First-principles data

With r2SCAN, we obtain for FeMnSi [P3m1, No. 156] (remark: metallic, and in good metals electrons carry most of the heat) a ratio of bulk modulus to shear modulus of 1.21, a speed of sound (longitudinal) of 7.21 km/s, a transverse wave speed cT of 4.52 km/s, an average elastic wave velocity vm of 4.97 km/s, a Debye temperature θD of 673 K and a minimal lattice thermal conductivity (k_min) of 1.9 W m-1 K-1.
Calculations on SrMnO3 [C2221] with r2SCAN+U yield a band gap pressure coefficient of 17.0 meV/GPa, a theoretical volume deformation potential of the band gap aV of -2.35 eV, a theoretical volume deformation potential of the minimum direct band gap of -2.35 eV, a log-log slope of magnetic moment versus volume of 0.42 and a modulus of hydrostatic compression of 138 GPa. Measurements on SrMnO3 (6-layer polytype, P63/mmc) find a bulk modulus of 143.7 GPa (powder, synchrotron XRD in diamond anvil cell).